Calculated properties

Formula; Space group; Case; Functional; Remark; Result; expt.
GaBAs2; P-4m2; biaxial ε∥ = +2.4%, (001) plane; DFT-r2SCAN; -; "lattice parameter along the a axis 3.749 Å; unit-cell edge length c 5.280 Å; mass density 5.154 g/cc; average nearest-neighbor distance ⟨dNN⟩ 2.245 Å; d_min(Ga–first shell) 2.404 Å; maximum distance from Ga to its first-shell neighbors 2.404 Å"; -
BeTe; F-43m; +0.5% uniaxial strain along [111]; DFT-PBEsol; -; "hole effective mass (harmonic mean over directions) 0.278 m_0; GH 41.16 GPa; polycrystalline Young's modulus (Hill) 100.6 GPa; total energy per atom referenced to zero strain 0.156 meV atom⁻¹; longitudinal stress in uniaxial tension (+) or compression (−) 0.600 GPa"; -
B3 zinc oxide; -; -; PET-OMAD-S (machine-learned potential); -; "lattice thermal conductivity (κxx + κyy + κzz)/3 at 300 K 52.92 W m⁻¹ K⁻¹; isotropic average of the lattice thermal conductivity tensor at 300 K in the absence of isotopic disorder 58.70 W m⁻¹ K⁻¹"; ZnO (P63mc): thermal conductivity 60 W/(m K) (300 K)
ordered Sc0.5In0.5N; P3m1; -; WC; doubtful; hole effective mass (harmonic mean over directions) 0.576 m_0; -